Calculated properties

With PBE+D3, we obtain for Na2CaOF2 (P4/mmm) (uniaxial [001] strain of +1%, laterally clamped) a computed lowest direct band-gap energy E_dir of 2.197 eV. Calculations on Li2AgHF2 (P-3m1) (-2.25% biaxial strain in the (0001) plane) with PBEsol yield an average volume per atom of 9.6 Å^3/atom. With PBE, we obtain for a sheet of hafnium tantalum selenide (Hf2TaSe6) (isotropic in-plane strain of +0.8%) a DOS within ~0.2 eV of EF of 0.339 states/eV per atom, a strain-induced change in total energy of 1.091 meV per atom and a mean in-plane stress (σxx + σyy)/2 (negative in compression) of 0.670 N/m. Calculations on HfNb2VC4 (R3m) with r2SCAN yield a formation energy per atom of -0.76 eV atom⁻¹. Calculations on FeMnPdNi intermetallic (Pmmm) with PW91 yield a DOS within ~0.2 eV of EF of 1.060 states/eV per atom, a mean Fermi speed of 3.073 10⁵ m/s, a spin polarization near the Fermi level of -53.43 % and a largest single-site spin moment (m_max) of 3.361 Bohr magnetons. Calculations on LiBGeO4 (I-4) (-2.4% biaxial strain parallel to (001)) with SevenNet-0 (machine-learned potential) yield a lowest zone-centre optic mode frequency (negative when imaginary) of 218.9 cm⁻¹. Calculations on hafnium titanium molybdenum silicide (Hf2TiMoSi4) (Pmmm) (pressurized to 12 GPa) with r2SCAN yield a maximum first-shell Mo–neighbour separation r_max of 2.837 Å and a relative volume change of -7.288 %. Calculations on novgorodovaite (CaCH2O3Cl) (-1.5% biaxial strain parallel to (001)) with r2SCAN (remark: doubtful) yield a conduction-band effective mass of 3.01 mₑ. Calculations on ordered CuIn0.5Al0.5O2 (C2/m) (-1% biaxial strain parallel to (010)) with PBEsol yield a maximum first-shell O–neighbour separation r_max of 2.165 Å and a strain perpendicular to the (010) plane of 0.912 %. Calculations on Ag2AuBi intermetallic (F-43m) with PET-OMat-S (machine-learned potential) yield a lowest zone-centre optic mode frequency (negative when imaginary) of 42.25 cm⁻¹. Calculations on Ga2CS (R3m) (under uniaxial strain of -1% in the [0001] direction) with HSE06@PBE yield a computed VBM–CBM gap of 1.79 eV. With SevenNet-l3i5 (machine-learned potential), we obtain for SrPbZrHfO6 (Pm) (remark: without LO-TO splitting) a top zone-centre optical mode of 717 cm⁻¹. Calculations on lanthanum platinum antimonide (La3Pt3Sb4) (I-43d) (cell parameters taken from La3Pt3Bi4) with PBEsol+SOC yield a DOS within ~0.4 eV of EF of 0.809 states/eV per atom. With PBEsol, we obtain for InGaO3 (Cm) (+1.5% uniaxial strain along [010], other dimensions held) a strain-induced change in total energy of 1.646 meV per atom and a σ (uniaxial, tension positive) of 3.315 GPa. Calculations on Al3B5C (Amm2) (+1.5% biaxial strain parallel to (001)) with PBE yield a unit-cell parameter a of 3.556 Å, a lattice parameter b of 2.974 Å, a length of lattice vector c of 15.20 Å, a mass density of 3.036 g cm⁻³, an avg. NN distance rNN of 1.925 Å and a distance from aluminum to the closest atom in its first coordination shell of 2.354 Å. With PBEsol, we obtain for ordered HgS0.5Te0.5 (R3m) (under uniaxial strain of +1.5% in the [11-20] direction) a DOS within ~0.2 eV of EF of 0.072 states/eV per atom. Calculations on NbWTe4 (P-6m2) with rev-vdW-DF2 yield an average volume per atom of 26.2 Å^3/atom. Calculations on Fe3Ni2 intermetallic (Fmmm) with EAM (force field) (remark: without LO-TO splitting) yield a top zone-centre optical mode of 370 cm⁻¹. Calculations on Mn2NiZn (P4/mmm) (+1% uniaxial strain along [100]) with PBE yield an average volume per atom of 13.2 Å^3/atom. With HSE06, we obtain for a sheet of ZrVSe3Te a largest single-site spin moment (m_max) of 1.609 Bohr magnetons. With PET-OMAD-S (machine-learned potential), we obtain for MgZnW2O6 (R3) (remark: without LO-TO splitting) a top zone-centre optical mode of 734 cm⁻¹. Calculations on NiPd (R-3m) with PW91 yield a DOS within ~0.2 eV of EF of 1.566 states/eV per atom, a mean Fermi speed of 2.550 10⁵ m/s, a spin polarization near the Fermi level of -71.13 % and a largest single-site spin moment (m_max) of 0.808 Bohr magnetons. In the lab, unstrained La2NiTiO6 (P21/c) shows an ordered moment of 2.05 μB (for Ni, 1.5 K, neutron powder diffraction). With PBE, we obtain for La2NiTiO6 (P4/mmm) (on the lattice of La2NiHfO6) a DOS within ~0.2 eV of EF of 0.186 states/eV per atom, a spin polarization near the Fermi level of -2.13 % and a largest single-site spin moment (m_max) of 1.046 Bohr magnetons. With PBEsol, we obtain for neodymium copper oxide (Nd2CuO4) (I4/mmm) (+1.5% biaxial (001) strain at constant perpendicular cell length) an avg. NN distance rNN of 2.170 Å, a distance from neodymium to the closest atom in its first coordination shell of 2.317 Å and a maximum first-shell Nd–neighbour separation r_max of 2.623 Å. With LDA, we obtain for titanium tungsten chromium carbide (TiWCr2C2) (P4mm) (uniaxial [110] strain of +1.5%, laterally clamped) a computed VBM–CBM gap of 0.00 eV. With PET-MAD-S 1.6 (machine-learned potential), we obtain for YSc (P-6m2) (+1.2% biaxial strain in the (0001) plane) a lowest zone-centre optic mode frequency (negative when imaginary) of 110.3 cm⁻¹. Calculations on ordered AlP0.5As0.5 (P-4m2) with GW (G0W0@PBE) yield a computed VBM–CBM gap of 2.09 eV. Experiment gives unstrained Pd3P (Pnma) a volume of 14.35 Å³/atom (diffraction). Calculations on cementite-type Pd3P (under uniaxial strain of -0.8% in the [010] direction) with r2SCAN yield an average volume per atom of 14.7 Å^3/atom. Calculations on ordered CdS0.5Te0.5 (P3m1) with PET-MAD-S 1.6+D3(BJ) (machine-learned potential) yield a lowest zone-centre optic mode frequency (negative when imaginary) of 34.83 cm⁻¹. Measurements on Cs2Pb2Br3I3 (alloy, Pnma) find a band gap of 2.17 eV (film, 295 K, optical absorption). Calculations on Cs2Pb2Br3I3 (Cmmm) (+1.5% biaxial strain in the (010) plane, other dimensions held) with PBE0@PBE yield a computed lowest direct band-gap energy E_dir of 2.654 eV. With LDA, we obtain for MnPd (Pm-3m) (on the lattice of MnHg) a net spin moment of 0.00 μ_B/atom. Calculations on barium cobalt indium oxide (BaCo4InO7) (Cmc2_1) with r2SCAN yield a net spin moment of 0.07 μ_B/atom.